DFT results

the S center in Al39Ga9N48 at −1% lattice strain was studied in HSE (32% exact exchange) with Kumagai-Oba charge correction, where its (+/−) CTL depth equals 0.221 eV and its U_eff equals 0.193 eV. Within DFT (r2SCAN), Cu8ScBa (R-3m, no. 166) (NM calculation) is found to have a crystal density of 6.60 g cm⁻³, a crystal binding energy relative to isolated atoms of 3.75 eV atom⁻¹ and a D(E_F) of 0.593 per eV per atom. Within DFT (r2SCAN), Sn2Cu2Gd (P4/nmm, no. 129) is found to have a magnetization M of 0.00 μ_B/atom. A15 IrNb3 was studied in DFT (r2SCAN), where its enthalpy of formation equals -0.49 eV atom⁻¹. The (100) surface of PtHg2 (P4/mmm) was studied in DFT-PBE, where its surface formation energy equals 0.49 J/m2. The (110) surface of PtGe2 (Pnnm) was studied in DFT-PBE, where its surface formation energy equals 0.78 J/m2. a 1 µm, 1×10¹⁵ cm⁻³ doped InP layer was studied in diode avalanche simulation with ionisation coefficients from HSE06-matched PBE bands and PBE phonons, where its breakdown voltage equals 46.4 V. Measurements on AuTi (Pm-3m) find a volume of 17.23 Å³/atom (diffraction). Within r2SCAN+rVV10, B19 AuTi martensite is found to have a volume per atom of 16.6 Å3/atom. Experiment gives MoS2 (P63/mmc) an electronic permittivity of 6.25 (2H, single crystal, along c, 298 K, infrared reflectance). Within DFT (r2SCAN), molybdenite (MoS2) (P63/mmc, no. 194) is found to have a r2SCAN-calculated ε_inf of 11.58. Ba2LiSi3(10-11) surface (P6/mmm, no. 191) was studied in DFT-PBE, where its surface formation energy equals 0.67 J/m2. Within band alignment (HSE06, as a correction to r2SCAN+rVV10), InLuF6(01-12) surface (R-3, no. 148) (against: GaAs) is found to have a HSE06 CBO vs. GaAs of 1.15 eV, a valence-band discontinuity ΔE_v seen by holes from GaAs (HSE06 hybrid functional) of 5.28 eV and a lowest carrier injection barrier from GaAs calculated with the HSE06 hybrid functional of 1.15 eV. Al5Pt7Ir6Zr2 (P4/mmm, no. 123) was studied in DFT (r2SCAN), where its enthalpy of formation equals -0.95 eV atom⁻¹. Within DFT (r2SCAN), Rb2KLaF6 (P21/c) is found to have a volume per atom of 21.2 Å3/atom. Within DFT (r2SCAN), ZrCuAuSn (P63mc) is found to have a crystal density of 10.48 g cm⁻³, a decomposition energy (negative if stable) of 64 meV per atom, a crystal binding energy relative to isolated atoms of 4.44 eV atom⁻¹ and a D(E_F) of 0.17 per eV per atom. GeSi alloy (Si content: 45%, Al concentration: 10^16.6/cm³, growth: 600 °C in 10^−1 bar hydrogen, post-growth anneal: 300 °C) was studied in VASP (PBEsol with hybrid band edges), where its common logarithm of the number of holes per cubic centimeter equals 16.59, its acceptor ionization energy equals 0.0185 eV and its supersaturation expressed as a chemical potential difference equals -0.654 eV. Within VASP (PBEsol with hybrid band edges), gallium-doped silicon grown at 1100 °C with a dopant concentration of 10^19 cm⁻³ is found to have a common logarithm of the number of holes per cubic centimeter of 19.00, a log10 of the solubility limit in cm⁻³ of 19.88 and a supersaturation expressed as a chemical potential difference of -0.400 eV. Within r2SCAN+rVV10, Sn2RbCl5 (I4/mcm, no. 140) is found to have a magnetization M of 0.00 μ_B/atom. Within r2SCAN+rVV10, Cs2Te (Pnma, no. 62) is found to have a volume per atom of 48.5 Å3/atom. AlGe14VO32 (Cmmm, no. 65) was studied in r2SCAN+rVV10, where its shear elastic modulus equals 146 GPa and its Young's modulus of elasticity equals 369 GPa. Within DFT (r2SCAN), AuMg3 (P63/mmc, no. 194) is found to have a magnetization M of 0.00 μ_B/atom. Re2ThSi2C (P4/mmm, no. 123) was studied in DFT (r2SCAN), where its enthalpy of formation equals -0.44 eV atom⁻¹. Within DFT (r2SCAN), ZnPr3PO4 (R-3m, no. 166) (remark: 4f moments left out) is found to have a magnetization M of 0.00 μ_B/atom. Within DFT (r2SCAN), Ir3LuB2(10-10) surface (P6/mmm, no. 191) is found to have a surface formation energy of 2.26 J/m2. When AlYO3 (perovskite, Pnma) is measured, the formation enthalpy is -1813.4 kJ/mol (298 K). AlYO3 (Cmcm, no. 63) was studied in DFT (r2SCAN), where its enthalpy of formation equals -3.51 eV atom⁻¹.